DFT results

According to SevenNet-0 (machine-learned potential), SiC3 (R3m, #160) (-0.75% (0001) biaxial strain) has a volume of 8.0 Å³ per atom. In experiments on MoMnO4 (C2/m), the volume is 14.23 Å³/atom (diffraction). According to PET-OMat-S (machine-learned potential), MoMnO4 (molybdenum manganese oxide) (Cmmm, #65) has a volume of 11.5 Å³ per atom. At the r2SCAN level, Pb5C4Ge (Imm2, #44) shows a volume of 21.0 Å³ per atom. When LuCu2In (Fm-3m) is measured, the volume is 17.24 Å³/atom (diffraction). At the PBEsol level, Heusler LuCu2In shows a volume of 16.7 Å³ per atom. When MoSi2 (I4/mmm) at ambient pressure is measured, the volume is 13.42 Å³/atom (diffraction). At the PET-OMAD-S (machine-learned potential) level, α-MoSi2 (I4/mmm, #139) (under 6 GPa) shows a volume of 12.9 Å³ per atom. According to r2SCAN, In3PAsSb (Cm, #8) ([100] axis strained uniaxially by +3%) has a volume of 30.1 Å³ per atom. According to PET-OMat-S (machine-learned potential), PdCrO2 (C2/m) (-1.5% uniaxial strain along [010]) (remark: doubtful: it relaxed to a cell whose proportions differ from the given one's by over 8%) has a volume of 11.8 Å³ per atom. As measured, GeO2 (P42/mnm) at ambient pressure has a volume of 9.23 Å³/atom (diffraction). According to PBE, beta-quartz GeO2 (under 6 GPa) has a volume of 16.0 Å³ per atom. At the PBEsol level, CuGaOS (P3m1) shows a volume of 14.9 Å³ per atom. At the PBEsol level, PbTiO2S (P4/mmm) shows a volume of 15.1 Å³ per atom. According to LDA, K2RbBiF6 (potassium rubidium bismuth fluoride) (Fm-3m, #225) has a volume of 21.4 Å³ per atom. At the PBE level, Ag3ClBr2 (P-3m1, #164) shows a volume of 24.0 Å³ per atom. At the PBE level, intermetallic Mn3Ir (P63/mmc, #194) ([1-100] axis strained uniaxially by -1.5%) shows a volume of 11.6 Å³ per atom. At the PBEsol level, Ga8As7P (P3m1) (-1.6% biaxial strain in the (0001) plane) shows a volume of 21.7 Å³ per atom. According to PBE, MnZnF4 (manganese zinc fluoride) (I41/a, #88) (remark: not the ground state) has a volume of 12.2 Å³ per atom. According to LDA, Mg3MnTe4 (magnesium manganese telluride) (P-4m2, #115) has a volume of 31.2 Å³ per atom. At the LDA level, intermetallic Pt2CuAl (P4/mmm, #123) ([110] axis strained uniaxially by +1.5%) shows a volume of 13.4 Å³ per atom. According to MS2, TaAs (tantalum arsenide) (I41md, #109) has a volume of 17.0 Å³ per atom. At the PBEsol level, Hg2TeS (R-3m, #166) shows a volume of 23.7 Å³ per atom. According to PBEsol, WPtPd (Imm2) has a volume of 14.8 Å³ per atom. In experiments on unstrained TiN (Fm-3m), the volume is 9.49 Å³/atom (diffraction). At the LDA level, rock-salt TiN (Fm-3m) (+1.6% uniaxial strain along [111]) shows a volume of 9.2 Å³ per atom. At the LDA level, Sn3GeO4 (Cm, #8) (under 2 GPa) shows a volume of 15.3 Å³ per atom. In experiments on GaS (P63/mmc), the volume is 21.57 Å³/atom (diffraction). At the PBE+D3(BJ) level, β-GaS (P63/mmc) shows a volume of 21.6 Å³ per atom. According to PET-MAD-S 1.6 (machine-learned potential), Al5P4Sb (Imm2) has a volume of 22.1 Å³ per atom. At the WC level, BaPbN2C2S2Cl2 (Pm) (-2.4% uniaxial strain along [010]) shows a volume of 21.3 Å³ per atom. According to PBE, TaSi3C4 (P3m1, #156) ([0001] axis strained uniaxially by +0.8%) has a volume of 11.6 Å³ per atom. According to WC, intermetallic NiCu4 (C2/m, #12) (-3% (001) biaxial strain) has a volume of 10.8 Å³ per atom. According to PBEsol, intermetallic Co2Cu3 (R-3m, #166) (+3% (0001) biaxial strain) has a volume of 11.4 Å³ per atom. According to MACE-MPA-0 (machine-learned potential), intermetallic FeCo3 (Pm-3m, #221) has a volume of 11.3 Å³ per atom. At the PBEsol level, MgZnSnO4 (Imma) (at 6 GPa) shows a volume of 11.3 Å³ per atom. According to PBEsol, Sn4Cd2Se3Te3 (P2/m) (at 4 GPa) has a volume of 25.8 Å³ per atom. Measurements on RuAs2 (Pnnm) find a volume of 16.61 Å³/atom (diffraction). According to r2SCAN, anduoite (RuAs2) has a volume of 16.9 Å³ per atom.